Task: estimate the DFT-r2SCAN result for cubic Ti6Rh7Al16 (space group Fm-3m, #225) (remark: the magnetic order is undecided).
Answer: largest local moment 0.08 μB, saturation magnetisation μ_0M_s 0.02 T, absolute value of the spin polarization at E_F 8 % and magnetic energy difference ΔE = E_other − E_FM (lowest-energy other order) 0.0 meV per magnetic atom

Task: estimate the r²SCAN+rVV10 result for LuWN2 (space group P-1).
Answer: shear modulus of elasticity 171 GPa and E 425 GPa

Task: estimate the DFT-r2SCAN result for orthorhombic TbMn4Si2 (space group Cmmm, #65).
Answer: theoretical density 6.61 g/cm3, energy above the convex hull of competing phases 21 meV atom⁻¹ and electronic DOS g(E_F) 0.32 per eV per atom

Task: estimate the DFT-r2SCAN result for the (001) surface of ThTiO4 (space group I41/a).
Answer: valence band maximum below the vacuum level 7.05 eV

Task: estimate the DFT-r2SCAN result for orthorhombic TaRu2(112) (space group Pnma, #62).
Answer: surface energy 3.01 J m-2

Task: estimate the DFT-r2SCAN result for orthorhombic Fe5B2(131) (space group Cmmm, #65).
Answer: surface energy 2.67 J m-2

Task: estimate the DFT-r2SCAN result for Li2MnCrO4 (space group C2/c).
Answer: magnetic moment per atom 0.00 μB/atom

Q: What does r²SCAN+rVV10 give for ZnSiAsP (space group Cc)?
A: The B_0 is 88 GPa.

Q: What does Boltzmann equation in r²SCAN give for ZnTe?
A: The relative coherence contribution to the lattice thermal conductivity at room temperature (BTE, r2SCAN) is 1.00 %, the κ_L anisotropy (max/min) at room temperature from the r²SCAN phonon BTE is 1.00, the minimum principal component of κ_ph(300 K) from the BTE at the r²SCAN level is 19.22 W m-1 K-1, the mean relative phonon linewidth at room temperature (BTE, r2SCAN) is 1.00 % and the lattice thermal conductivity (κ_xx + κ_yy + κ_zz)/3 at room temperature in r2SCAN is 19.2 W m-1 K-1.
In the lab, it shows a thermal conductivity of 18 W/(m K) (300 K).

Q: What does DFT-r2SCAN give for Cu3Au-type PdCu3?
A: The current spin polarisation (positive for majority spin) is 0.00 %, the lowest intraband plasma frequency over all polarization directions is 7.23 eV, the largest principal plasma frequency is 7.23 eV, the resistivity × mean free path (ρλ) is 8.2 10⁻¹⁶ Ω m², the minimum ρλ over the transport axes is 8.2 10⁻¹⁶ Ω m² and the highest ρλ among the transport axes is 8.2 10⁻¹⁶ Ω m².

Task: estimate the PET-MAD, in a cluster expansion on structures that the potential relaxed and DFT didn't result for orthorhombic HfSnO4 (space group Cmmm, #65) (pair: Hf Sn).
Answer: E_ord (MLIP-CE) 5 meV atom⁻¹

Task: estimate the DFT-r2SCAN result for orthorhombic CdAu2GeS4 (space group Pna21, #33).
Answer: B_0 23 GPa

Q: What does DFT-r2SCAN give for SrMgH4 (space group Cmc21)?
A: The ΔH_f is -0.49 eV/atom.

Task: estimate the r²SCAN+U result for cubic CuGa5O8(111) (space group F-43m, #216).
Answer: surface energy 1.27 J m-2

Q: What does BSE on r²SCAN give for Ti3Sn7O20 (space group Cmmm) (element: O, site: O1)?
A: The BSE core-exciton binding energy of the first O K-edge peak is -1.6 eV and the oxygen K-edge XANES linear dichroic signal is 2.49 Mb.

Q: What does DFT-r2SCAN give for monoclinic Sc2ZrN3 (space group C2/m, #12)?
A: The shear modulus of elasticity is 175 GPa and the E is 418 GPa.

Task: estimate the r²SCAN with independent particles and HSE06's gap, at long wavelengths result for orthorhombic ordered Sc0.5Ga0.5N (space group Pmc21, #26) (gap: HSE06, wavelength: 589, thickness: 500).
Answer: zero-frequency IPA refractive index n(0) 2.35 and long-wavelength birefringence in the independent-particle approximation 0.028

Q: What does DFT-r2SCAN give for Sc2SiO5 (space group C2/c)?
A: The shear modulus of elasticity is 77 GPa and the E is 200 GPa.

Q: What does DFT-HSE06 give for cadmium thiogallate (CdGa2S4)?
A: The calculated minimum vertical gap between the valence and conduction bands is 3.27 eV, the theoretical density is 3.90 g/cm3 and the energy above the convex hull of competing phases is -30 meV atom⁻¹.
Measurements on CdGa2S4 (I-4) find a smallest direct gap of 3.44 eV (direct, optical absorption) and a density of 4.03 g/cm³ (defect chalcopyrite).

Task: estimate the strained cells' levels (r²SCAN, without spin-orbit coupling) result for orthorhombic Li2Tl2GeTe4 (space group Fmm2, #42).
Answer: electron deformation potential 0.8 eV

Task: estimate the DFT-r2SCAN result for hexagonal Nb5Ge3B (space group P63/mcm, #193).
Answer: theoretical density 8.33 g/cm3, energy above the convex hull of competing phases -9 meV atom⁻¹, energy of cohesion 6.19 eV/atom and electronic DOS g(E_F) 0.49 per eV per atom

Task: estimate the r²SCANh result for tetragonal DyAgSe2 (space group I41md, #109).
Answer: ΔH_f -1.46 eV/atom

Task: estimate the DFT-r2SCAN result for monoclinic Li4InSbO6 (space group C2, #5).
Answer: atomic volume 10.0 A^3/atom

Q: What does r²SCAN+D4 give for alpha-MoO3 (space group Pnma, #62)?
A: The shear modulus of elasticity is 45 GPa and the E is 106 GPa.

Task: estimate the DFT-r2SCAN result for trigonal CoCuAl3(0001) (space group P3m1, #156) (no spin).
Answer: surface energy 1.83 J m-2

Q: What does r²SCAN+U give for AlV3O9 (space group C2/c)?
A: The ΔH_f is -2.52 eV/atom.

Q: What does Boltzmann equation in r²SCAN, with Si's mass set to 72.6 give for monoclinic Cu2SiS3 (temperature: 300, mass of: Si, mass: 72.6)?
A: The average lattice thermal conductivity at room temperature (BTE, r2SCAN) with the atomic mass of one element changed is 5.28 W m-1 K-1, the largest principal value of the r2SCAN BTE lattice thermal conductivity tensor at room temperature with the mass of one element artificially altered is 5.79 W m-1 K-1, the lowest directional κ_L at room temperature (r2SCAN, phonon BTE, mass of one element altered) is 5.02 W m-1 K-1, the ratio of maximum to minimum directional lattice thermal conductivity at room temperature from the Boltzmann transport equation with r2SCAN and an altered atomic mass for one element is 1.15, the orientationally averaged lattice thermal conductivity κ_l at room temperature with monoisotopic elements and mass substitution on one species (Peierls–Boltzmann equation, r2SCAN) is 5.30 W m-1 K-1 and the mean fractional linewidth ⟨Γ/ω⟩ at room temperature from the phonon BTE (r2SCAN, one element assigned a different mass) is 3.65 %.

Task: estimate the DFT-r2SCAN result for Ac2Hg2Sn3 (space group C2/m).
Answer: atomic volume 29.8 A^3/atom

Task: estimate the r²SCAN+U result for tetragonal CaFeSi4O10 (space group P4/ncc, #130) (remark: the magnetic order is undecided).
Answer: magnetic moment per atom 0.25 μB/atom

Q: What does DFT-HSE06 give for monoclinic ordered CdSiAs0.5P1.5 (space group C2, #5)?
A: The largest eigenvalue of the κ_l tensor at room temperature (HSE06 + BTE) is 11.25 W m-1 K-1.

Task: estimate the AMSET without the carriers' screening of phonons (r²SCAN's bands fitted to HSE06's, without spin-orbit coupling) result for hexagonal Ba2Zn2Sb2O (space group P63/mmc, #194) (temperature: 600, bands: hse06, carriers: holes, doping: 19).
Answer: μ_h (AMSET, 600 K) 41 cm2/V·s, AMSET-calculated p-type mobility at 600 K along the axis with the second-highest mobility 55 cm2/V·s, Fröhlich scattering fraction for holes in the impurity-free crystal at 600 K 98 %, hole POP scattering rate at 600 K (undoped crystal) 110.9 per ps, hole drift mobility μ computed using AMSET at a carrier density of 10¹⁹ cm⁻³ and 600 K 37 cm2/V·s and σ (p = 10¹⁹ cm⁻³, 600 K, AMSET) 59 S/cm

Task: estimate the DFT-r2SCAN result for orthorhombic ScGaO3 (space group Pnma, #62).
Answer: B_0 209 GPa